lithium platinate [C2/m] by hybrid DFT (HSE06) → theoretical band gap 3.72 eV; vs lab value: band gap 2.3 eV (UV-visible reflectance)
InB$_{4}$N$_{5}$ [Imm2], at 4.5 gigapascals by DFT (r2SCAN) → lattice constant a 2.693 angstrom, length of lattice vector b 13.99 angstrom, lattice constant c 3.856 angstrom, theoretical density 5.216 g cm⁻³, avg. NN distance r$_{NN}$ 1.618 angstrom, min. In–1NN distance 2.045 angstrom
ZrCoGe2 [P4/nmm] by vdW-DF3-opt1 → average DOS within approximately ±0.2 eV of the Fermi level 0.519 states/eV per atom
bismuth selenide [P2$_{1}$/m], ε$_{biax}$ = -4.5% in the (100) plane, all other strains zero by hybrid DFT (HSE06) → theoretical smallest valence-to-conduction band gap at the same k-point 1.378 eV, strain energy E$_{s}$ 32.55 meV atom⁻¹, average in-plane stress (σ$_{xx}$ + σ$_{yy}$)/2 (tensile > 0) -3.909 GPa; vs lab value: unstrained Bi2Se3 (R-3m): band gap 0.3 eV (298 K)
Ti$_{2}$CO [P$\bar{3}$m1] by DFT (r2SCAN) → formation enthalpy -1.85 eV/atom
ordered Sr$_{0.5}$Ca$_{0.5}$Ir$_{2}$Ge$_{2}$ [Cmmm] by PET-OMAD-S (machine-learned potential) → bulk modulus B$_{0}$ 117 GPa
Hf2SnS3Se3 [P3m1], +1.5% biaxial strain in the (0001) plane by DFT (LDA) (remark: doubtful: the gap is so narrow that the bands may be crossed or inverted) → theoretical band gap 0.14 eV
rhombohedral Bi [R-3m], +3% uniaxial strain along [1-100], other dimensions held by DFT (r2SCAN) (remark: without LO-TO splitting) → highest phonon wavenumber at q = 0 (without LO–TO splitting) 111 cm-1; vs lab value: unstrained Bi (rhombohedral, R-3m): highest zone-centre phonon 90 cm⁻¹ (single crystal, 300 K, Raman scattering)
ordered In$_{0.25}$Ga$_{0.75}$As [Pmm2], biaxially strained by -1% in the (010) plane by DFT (PBEsol) → atomic volume 23.6 Å³/atom
Rh$_{2}$AgGa$_{3}$ [P4/mmm] by DFT (PBEsol) (remark: without LO-TO splitting) → highest phonon wavenumber at q = 0 (without LO–TO splitting) 219 cm-1
SrCu$_{2}$O$_{3}$ [Pmmn] by HSE12s → theoretical band gap 0.00 eV
Rh$_{2}$Al$_{2}$Sn [P$\bar{3}$m1], in the unit cell of Rh$_{2}$In$_{2}$Sn by DFT (r2SCAN) (remark: without LO-TO splitting) → highest phonon wavenumber at q = 0 (without LO–TO splitting) 232 cm-1
Sr$_{5}$MgSe$_{6}$ [C2/m] by DFT (PBEsol) → mean electronic dielectric constant ε$_{∞}$ 5.666, isotropically averaged refractive index n(λ → ∞) 2.380
LaScO3 [P-6m2] by PET-MAD-S 1.6 (machine-learned potential) (remark: without LO-TO splitting) → highest phonon wavenumber at q = 0 (without LO–TO splitting) 691 cm-1
Fe$_{3}$PbSb$_{2}$ [P$\bar{6}$m2] by r²SCAN+rVV10 → atomic volume 19.4 Å³/atom
Fe$_{5}$Ga [Cmmm], biaxially strained by -1.6% in the (001) plane by hybrid DFT (HSE06) → atomic volume 12.6 Å³/atom
KBiSTe [R3m] by PET-OMAD-S (machine-learned potential) (remark: without LO-TO splitting) → highest phonon wavenumber at q = 0 (without LO–TO splitting) 205 cm-1
NbNiSn [F$\bar{4}$3m] by hybrid DFT (HSE06) → average DOS within approximately ±0.2 eV of the Fermi level 0.728 states/eV per atom, mean Fermi velocity ⟨v$_{F}$⟩ 3.600 10⁵ m/s
ordered Zn$_{0.5}$Cd$_{0.5}$At$_{2}$ [P222$_{1}$] by hybrid DFT (HSE06) → theoretical band gap 2.58 eV
PtGeSi [P4/nmm] by SevenNet-0 (machine-learned potential) → atomic volume 17.4 Å³/atom
ZnAlPS [R3m] by mBEEF → formation enthalpy -0.84 eV/atom
Cu2Al3 [P-3m1], +3.6% shear strain between [11-20] and [0001] by DFT (LDA) (remark: without LO-TO splitting) → highest phonon wavenumber at q = 0 (without LO–TO splitting) 360 cm-1
Mn$_{2}$CoIn [F$\bar{4}$3m], biaxially strained by -1.5% in the (111) plane by HISS (remark: not the ground state; doubtful) → strain energy E$_{s}$ 5.150 meV atom⁻¹, average in-plane stress (σ$_{xx}$ + σ$_{yy}$)/2 (tensile > 0) -2.984 GPa
L21 Fe$_{2}$MnGa by hybrid DFT (HSE06) (remark: not the ground state) → net magnetization 2.57 Bohr magnetons per atom